{"formula": "As6Ga7P", "sg": "R3, No. 146", "xc": "GFN1-xTB (tight binding)", "atomic volume [A^3/atom]": 23.8}
{"formula": "C", "sg": "Fd-3m", "case": "+2.4% biaxial strain in the (001) plane", "experiment": "unstrained C (Fd-3m): volume 5.67 Å³/atom (313 K, diffraction)", "xc": "LCBOP (force field)", "atomic volume [A^3/atom]": 5.9}
{"formula": "Bi3Cs5Sr2", "sg": "I4/mmm, No. 139", "xc": "PET-OMat-S (machine-learned potential)", "atomic volume [A^3/atom]": 53.1}
{"formula": "Be2Cd2Se3Te", "sg": "P3m1, No. 156", "xc": "PBE+D3(BJ)", "hole effective mass (harmonic mean over directions) [m_0]": 0.320}
{"formula": "KLaSn2O6", "sg": "P4/mmm", "xc": "PBE", "c33 [GPa]": 271.4, "c44 [GPa]": 75.02, "Hill-averaged Poisson ratio": 0.256, "aggregate compressional wave velocity V_P [km s⁻¹]": 6.408, "S-wave velocity of the polycrystalline material [km s⁻¹]": 3.669, "Θ_D (elastic) [K]": 505.3}
{"formula": "Cd2Hg3MgS6", "sg": "P3m1, No. 156", "xc": "PBEsol", "hole effective mass (harmonic mean over directions) [m_0]": 0.190}
{"formula": "CoCu8Ni3", "sg": "Pm-3m, No. 221", "case": "-3.6% equibiaxial strain in (110), other strain components zero", "xc": "EAM (force field)", "E_strain [meV/atom]": 24.29, "direction-averaged in-plane stress σ_ip (positive for tension) [GPa]": -8.546}
{"formula": "W2MoSi6", "sg": "C222", "case": "-1% uniaxial strain along [001]", "xc": "PBE", "atomic volume [A^3/atom]": 13.5}
{"formula": "B2 PdCu", "sg": "Pm-3m", "case": "at 3 GPa", "experiment": "PdCu (Pm-3m) at ambient pressure: volume 13.34 Å³/atom (diffraction)", "xc": "revPBE", "atomic volume [A^3/atom]": 13.8}
{"formula": "Co2Pt3PdSi3", "sg": "Amm2", "xc": "PET-OMat-S (machine-learned potential)", "lowest q = 0 optical phonon frequency ν_opt (minus sign if imaginary) [cm-1]": 33.02}
{"formula": "HfTaSnS6", "sg": "P3m1", "case": "at 2 GPa", "xc": "PBE+D3(BJ)", "relative volume variation [%]": -4.565}
{"formula": "Mo2O11Ta2", "sg": "R-3m, No. 166", "case": "uniaxial strain ∥ [11-20]: +0.75%", "xc": "PBE+D3(BJ)", "atomic volume [A^3/atom]": 15.7}
{"formula": "CdPbSe2", "sg": "P3m1, No. 156", "xc": "PET-OMat-S (machine-learned potential)", "atomic volume [A^3/atom]": 34.9}
{"formula": "Ge4Ni2PdPt", "sg": "Pm, No. 6", "case": "+2% equibiaxial strain in (001), other strain components zero", "xc": "PBEsol", "mean nearest-neighbour distance [angstrom]": 2.417, "shortest Ni–X distance (X in the first shell) [angstrom]": 2.391, "distance from Ni to its farthest first-shell neighbor [angstrom]": 2.550}
{"formula": "Sr2MgIrO6", "sg": "Fm-3m", "case": "-3.6% biaxial strain in the (001) plane", "xc": "PBE", "remark": "not the ground state", "atomic volume [A^3/atom]": 12.0}
{"formula": "B1 GaN", "experiment": "GaN (P63mc): formation enthalpy -160 kJ/mol", "xc": "PBEsol+D3(BJ)", "remark": "doubtful: it includes the strain energy of another functional's geometry", "E_form [eV/atom]": -0.31}
{"formula": "B3Ga3N4P2", "sg": "P3m1, No. 156", "xc": "optB88-vdW", "remark": "doubtful: it includes the strain energy of another functional's geometry", "E_form [eV/atom]": 0.04}
{"formula": "CHfInZr", "sg": "P-6m2, No. 187", "xc": "PET-OMat-S (machine-learned potential)", "lowest q = 0 optical phonon frequency ν_opt (minus sign if imaginary) [cm-1]": 46.28}
{"formula": "Pt3PdGe4", "sg": "Pm", "xc": "r2SCAN", "atomic volume [A^3/atom]": 16.4}
{"formula": "lonsdaleite Si", "case": "+3.6% equibiaxial strain in (0001), other strain components zero", "experiment": "unstrained Si (4-layer polytype, P63/mmc): highest zone-centre phonon 516 cm⁻¹ (powder, Raman at room temperature)", "xc": "PBEsol", "remark": "without LO-TO splitting", "top zone-centre optical mode [cm-1]": 479}
{"formula": "corundum V2O3", "sg": "R-3c", "experiment": "ordered moment 1.2 μB (for V)", "xc": "r2SCAN", "largest on-site spin moment [μB]": 1.230}
{"formula": "Al3CuNiPt", "sg": "Amm2, No. 38", "xc": "r2SCAN", "atomic volume [A^3/atom]": 13.0}
{"formula": "NbO8V2W", "sg": "Cmm2, No. 35", "case": "ISPIN = 1", "xc": "PBE", "electronic density of states near the Fermi level (within about 0.4 eV) [states/eV per atom]": 0.550}
{"formula": "Bi4CaMn2Sr", "sg": "P4mm, No. 99", "case": "uniaxially strained by +2.4% along [100], zero transverse strain", "xc": "PBE", "remark": "not the ground state", "mean nearest-neighbour distance [angstrom]": 3.115, "shortest Mn–X distance (X in the first shell) [angstrom]": 2.842, "distance from Mn to its farthest first-shell neighbor [angstrom]": 2.863}
{"formula": "BInPSb", "sg": "Pmm2, No. 25", "xc": "PET-MAD-S 1.6 (machine-learned potential)", "atomic volume [A^3/atom]": 21.3}
{"formula": "NTi2", "sg": "P4_2/mnm, No. 136", "case": "in the unit cell of Zr2N", "xc": "PBE", "electronic density of states near the Fermi level (within about 0.2 eV) [states/eV per atom]": 0.655}
{"formula": "ordered InP0.5As0.5", "sg": "P3m1, No. 156", "case": "uniaxial strain ∥ [0001]: -0.5%", "xc": "PBEsol", "lattice parameter a [angstrom]": 4.226, "lattice parameter c [angstrom]": 6.903, "density [g/cm³]": 5.218, "mean nearest-neighbour distance [angstrom]": 2.569, "shortest In–X distance (X in the first shell) [angstrom]": 2.549, "distance from In to its farthest first-shell neighbor [angstrom]": 2.632}
{"formula": "CdPbSeTe", "sg": "Amm2, No. 38", "case": "pressure: 2 GPa", "xc": "PBE", "atomic volume [A^3/atom]": 29.5}
{"formula": "wurtzite AsB", "case": "(0001) biaxial strain, ε = -1.2%", "experiment": "unstrained AsB (F-43m): volume 13.63 Å³/atom (diffraction)", "xc": "PBE", "atomic volume [A^3/atom]": 13.7}
{"formula": "rock-salt HgTe", "sg": "Fm-3m, No. 225", "experiment": "HgTe (F-43m): volume 34.01 Å³/atom (diffraction)", "xc": "PET-MAD-S 1.6 (machine-learned potential)", "atomic volume [A^3/atom]": 28.4}
{"formula": "Co3Ge2SiTi3", "sg": "P-6, No. 174", "case": "under +4.5% shear between [11-20] and [1-100]", "xc": "PET-OMat-S (machine-learned potential)", "E_strain [meV/atom]": 6.572, "σ_shear [GPa]": 3.461}
{"formula": "CaAl2Si2-type As2BaCd2", "sg": "P-3m1, No. 164", "xc": "r2SCAN", "atomic volume [A^3/atom]": 27.8}